Simulation summary

Task: estimate the rev-vdW-DF2 result for InSb3S2Te4 in Pm (-2% biaxial strain in the (001) plane) (remark: doubtful: the gap is so narrow that the bands may be crossed or inverted).
Answer: calculated electronic band gap 0.06 eV

Task: estimate the rev-vdW-DF2 result for Mo3S2Se4 in P3m1, #156.
Answer: calculated electronic band gap 0.57 eV

Task: estimate the PBEsol+DMFT result for Zn2Fe3Ho in P6/mmm, #191.
Answer: largest long-lived d-shell local moment in the paramagnetic state 1.453 μB, largest instantaneous d-shell magnetic moment 2.169 μB and quasiparticle mass renormalisation 3.539

Q: What does r²SCAN give for MoSrS4 in I4_1/amd, #141 (+4.5% biaxial strain in the (001) plane)?
A: The hole effective mass mh* harmonically averaged over directions is 2.040 m_0, the E_strained − E_unstrained is 14.36 meV per atom and the average of the two in-plane principal stresses (tension taken as positive) is 1.590 GPa.

Task: estimate the r²SCAN result for WMnZn2O6 in P2_1/c, #14.
Answer: largest on-site spin moment 4.398 μB

Task: estimate the GGA-PBEsol result for NbVO5 in P4/nmm (+1% uniaxial strain along [001]) (remark: doubtful).
Answer: CBM effective mass 0.92 m_0

Task: estimate the PET-OMat-S (machine-learned potential) result for Au2SmGe2 in I4/mmm, #139.
Answer: bulk modulus K 90 GPa

Task: estimate the r²SCAN result for Al2Fe3Si in P-3m1, #164.
Answer: heat of formation -0.22 eV/atom

In the lab, unstrained SrO2 (I4/mmm) shows a volume of 13.76 Å³/atom (diffraction).
Q: What does LDA give for SrO2 in I4/mmm, #139 (+2% uniaxial strain along [100])?
A: The mean atomic volume is 13.3 Å3/atom.

Task: estimate the r²SCAN result for Y3Ag4SbO4S4 in I4mm, #107 (on the lattice of Ag4Bi3SbO4S4).
Answer: avg. NN distance rNN 2.454 Å and average Y-site bond length (4 nearest neighbors) 2.291 Å

Task: estimate the rVV10 result for thiourea (CH4N2S) phase VI in Pnma, #62 (at 6 GPa).
Answer: CBM effective mass 1.69 m_0

Task: estimate the HSE result for Ba2YFe3O8 in P4/mmm (-2.25% biaxial strain in the (100) plane, other dimensions held).
Answer: calculated electronic band gap 0.00 eV

Task: estimate the N12 result for Al2In4NAs5 in P3m1, #156 (-2% biaxial strain in the (0001) plane).
Answer: calculated electronic band gap 0.00 eV

Q: What does SevenNet-0 (machine-learned potential) give for Na4KI5 in R-3m?
A: The heat of formation is -1.43 eV/atom.

Q: What does rVV10 give for Pt2SnHfS8 in P2/m, #10 (-1% biaxial strain in the (001) plane)?
A: The calculated electronic band gap is 0.00 eV.

Task: estimate the GGA-PBEsol result for PdNi2Si6 in I4/mmm.
Answer: mean atomic volume 14.0 Å3/atom